Simulation summary

| Compound | Symmetry | System | Theory | Remark | Mean atomic volume [Å^3/atom] | measured |
|---|---|---|---|---|---|---|
| α-quartz SiO₂ | - | - | PBEsol | - | 12.8 | volume 12.56 Å³/atom (diffraction) |
| W₄Ti₃ | I4mm, #107 | - | PBEsol | - | 16.1 | - |
| AgGaO₂ | I4̄2d, #122 | - | PBE | - | 14.1 | AgGaO2 (Pna21): volume 13.59 Å³/atom (293 K, diffraction) |
| HgZnSeTe | P3m1, #156 | - | r²SCAN | - | 28.9 | - |
| Mg₂Sn₂Se₃Te₃ | Cm, #8 | - | PBEsol | - | 26.8 | - |
| Ge7Si | Cmm2 | +2% biaxial strain in the (001) plane | PBE | - | 24.8 | - |
| ordered Si₀.₅Ge₀.₅ | Pmma, #51 | ε_biax = -3% in the (100) plane | Tersoff (force field) | - | 20.4 | - |
| MoAsI | Pnma, #62 | - | LDA | - | 22.0 | - |
| Ta | Im-3m | at 20 GPa | AM05 | - | 16.2 | Ta (Im-3m) at ambient pressure: volume 18.06 Å³/atom (diffraction) |
| GeH₄ | Cmcm, #63 | - | PBEsol | - | 7.9 | - |
| ordered Ge₀.₂₅Sn₀.₇₅O₂ | C2/m, #12 | - | PET-OMat-S (machine-learned potential) | - | 11.9 | - |
| ordered Ga₀.₅Al₀.₅P | R3m, #160 | ε_biax = -4.5% in the (0001) plane | SevenNet-0 (machine-learned potential) | - | 20.0 | - |
| ordered GaTe₀.₅Se₀.₅ | Pbcm, #57 | - | PBE | - | 26.4 | - |
| ZrSSe | P3m1, #156 | - | rev-vdW-DF2 | - | 23.8 | - |
| CsSrF₃ | R3̄c, #167 | - | PBE | - | 22.5 | - |
| TaNbCN | P4/mmm | -2.4% biaxial strain in the (001) plane | r²SCAN | - | 10.5 | - |
| rutile SnO₂ | P4₂/mnm, #136 | under an applied pressure of 4 GPa | LDA | - | 11.7 | SnO2 (P42/mnm) at ambient pressure: volume 11.97 Å³/atom (diffraction) |
| HfW₂TiO₈ | Cmm2, #35 | ε_biax = -0.75% in the (001) plane | revPBE | - | 11.7 | - |
| CdZn3S2Te2 | Cmm2 | +1% biaxial strain in the (010) plane | PBEsol | - | 25.0 | - |
| YScO₃ | P3m1, #156 | - | SevenNet-0 (machine-learned potential) | - | 12.7 | - |
| Pb₃S₂Se | Immm, #71 | uniaxial [100] strain of +1.5% | PET-MAD-S 1.6 (machine-learned potential) | - | 27.8 | - |
| TaNi₂ | I4/mmm, #139 | under an applied pressure of 10 GPa | EAM (force field) | doubtful: it relaxed to a cell whose proportions differ from the given one's by over 8% | 11.8 | TaNi2 (I4/mmm) at ambient pressure: volume 13.11 Å³/atom (diffraction) |
| ordered Ta₀.₂₅Nb₀.₇₅N | Pmm2, #25 | - | PBEsol | - | 10.7 | - |
| PbZnSSe | R3m | - | PBEsol | - | 21.8 | - |
| Ga3As2N | Cc | - | PET-OMat-S (machine-learned potential) | - | 18.9 | - |
| TlBiS₂ | P6̄m2, #187 | - | PBEsol | - | 29.3 | TlBiS2 (R-3m): volume 26.59 Å³/atom (295 K, diffraction) |
| ordered In₀.₇₅Ga₀.₂₅N | Pm, #6 | ε_biax = +1.5% in the (001) plane | PBE | - | 15.2 | - |
| Y₂Sc₃AlN₆ | P3m1, #156 | ε_biax = +1% in the (0001) plane | PET-OMat-S (machine-learned potential) | - | 12.2 | - |
| CdZnSeS | Pmm2, #25 | ε_biax = -3% in the (001) plane | PBE | - | 24.1 | - |
| CoNiCu2 | Pmm2 | -1% uniaxial strain along [100] | PBE | - | 11.3 | - |
| CaGaAl₂As | P3m1, #156 | uniaxial [0001] strain of -1% | PET-OMAD-S (machine-learned potential) | - | 21.2 | - |
| ordered Ga₀.₅Al₀.₅N | P3m1, #156 | - | RPBE | - | 11.7 | - |